PtC8H12S4 (P-1): theory against experiment

Volume. Calculations give 11.15 Å³/atom with r2SCAN+rVV10. Measurements give 11.54 Å³/atom (100 K, diffraction).